DFT results

hybrid DFT (HSE06) predicts that BiInSeS₂ (P2₁/m) has a calculated band gap of 1.80 eV. DFT (r2SCAN) gives SrLaAl4 (R-3m) a calculated band gap of 0.00 eV. r2SCAN+rVV10 predicts that alpha′-gallium(III) sulfide (Cc) has a calculated band gap of 2.34 eV. Measurements on it find a band gap of 3.05 eV (monoclinic, single crystal, 300 K, thermoreflectance). DFT (r2SCAN) gives zinc-blende beryllium sulfide a calculated band gap of 3.59 eV. In the lab, it shows a band gap of 5.5 eV. hybrid DFT (HSE06) gives Sr₅Tl₃ intermetallic (I4/mcm) a calculated band gap of 0.00 eV. hybrid DFT (HSE06) gives Mg₈Mn₃O₁₁ (magnesium manganese oxide) (R3̄m) a calculated band gap of 4.13 eV. r2SCAN+rVV10 gives Cu₂ZnGeTeS₃ (Cm) a calculated band gap of 0.46 eV. r2SCANh gives NaCuTiS₃ (sodium copper titanium sulfide) (Pnma) a calculated band gap of 0.91 eV. hybrid DFT (HSE06) predicts that Cs₂PbBr₆ (cesium lead bromide) (Fm3̄m) has a calculated band gap of 1.12 eV. hybrid DFT (HSE06) gives MgZnSn₂As₄ (magnesium zinc tin arsenide) (I4̄) a calculated band gap of 0.92 eV. DFT (r2SCAN) gives Mg₃Pd₃Au₂ intermetallic (Pmmm) a calculated band gap of 0.00 eV. r2SCANh gives Cd₂Zn₂Te₃Se (C2) a calculated band gap of 1.83 eV.